Computed values

When BN (hexagonal, P63/mmc) is measured, the band gap is 5.97 eV (single crystal). Calculations on w-boron nitride with GW (G0W0@PBE) yield a calculated E_gap of 6.72 eV.
With PET-OMAD-S (machine-learned potential), we obtain for TiTaNbC3 (space group I4mm) (remark: without LO-TO splitting) a top zone-centre optical mode of 693 cm⁻¹.
Calculations on trigonal BAl2P2As (space group #156) with HSE yield a calculated direct band gap of 2.032 eV.
Experiment gives BP (F-43m) a formation enthalpy of -115.5 kJ/mol (298 K, fluorine combustion calorimetry). Calculations on zinc-blende boron phosphide with GGA-PBEsol yield a formation energy from the elements of -0.44 eV atom⁻¹.
Calculations on Pt (space group Fm-3m) (+2.4% biaxial strain in the (001) plane, other dimensions held) with EAM (force field) yield an energy difference ΔE with respect to the unstrained lattice of 28.95 meV/atom and a mean in-plane normal stress in the tension-positive convention of 11.74 GPa.
Measurements on GaP (F-43m) at ambient pressure find a hole mass of 0.6 m_e (weighted average). Calculations on zinc-blende GaP (space group F-43m) (at 1 GPa) with r²SCAN yield a m_h* (harmonic average over directions) of 0.227 m₀.
Measurements on ZrN (Fm-3m) find a volume of 11.99 Å³/atom (diffraction). With GGA-PBE, we obtain for B1 zirconium mononitride an atomic volume of 12.1 Å^3/atom.
With optB88-vdW, we obtain for hexagonal AgSn3 (space group #187) a formation energy from the elements of 0.10 eV atom⁻¹.
With revPBE+D3(BJ), we obtain for tetragonal Rb2BrCl (space group #123) an atomic volume of 40.2 Å^3/atom.
Calculations on trigonal GaAlN2 (space group #156) ((0001)-plane biaxial strain: +2.4%, cell clamped out of plane) with PET-OMat-S (machine-learned potential) yield an energy difference ΔE with respect to the unstrained lattice of 17.63 meV/atom and a mean in-plane normal stress in the tension-positive convention of 9.995 GPa.
Calculations on antifluorite lithium selenide (+0.8% [001] uniaxial strain) with PBEsol on HSE06 bands with spin–orbit coupling yield a directionally averaged electron mobility at 300 K of 116.1 cm²/(V s), a μ_n (∥ stress, 300 K) of 128.2 cm²/(V s), a mean transverse electron mobility (⊥ to the loading axis, 300 K) of 110.1 cm²/(V s), a one-third of the trace of the hole mobility tensor at 300 K of 27.17 cm²/(V s), a 300 K mobility of holes in the loading direction of 26.26 cm²/(V s) and a 300 K mobility of holes averaged over directions perpendicular to the stress of 27.62 cm²/(V s).
In experiments on SiC (F-43m), the volume is 10.35 Å³/atom (diffraction). Calculations on β-silicon carbide with r²SCAN yield an atomic volume of 10.3 Å^3/atom.